Simulation summary

crystal & space group & case & theory & remark & result & experiment \\
\hline
Rh$_7$Al & Fm-3m & - & GFN1-xTB (tight binding) & without LO-TO splitting & highest zone-center phonon frequency 277 cm⁻¹ & - \\
Cd6S2Se3Te & Cm & - & DFT-LDA & - & theoretical smallest direct gap 0.203 eV & - \\
GaAl$_2$P$_3$ & Cc & uniaxial ε_[100] = +2%, ε$_⊥$ = 0 & HSE06 hybrid DFT & - & theoretical smallest direct gap 2.699 eV; hole mass (harmonic mean over directions) 0.310 m_e; energy relative to the unstrained cell 4.142 meV/atom; uniaxial stress, positive in tension 3.329 GPa & - \\
NaTaO$_3$ & Pnma & external pressure of 3 GPa & PET-OMat-S (machine-learned potential) & - & volume 12.9 Å³ per atom & NaTaO3 (Pnma) at ambient pressure: volume 12.54 Å³/atom (diffraction) \\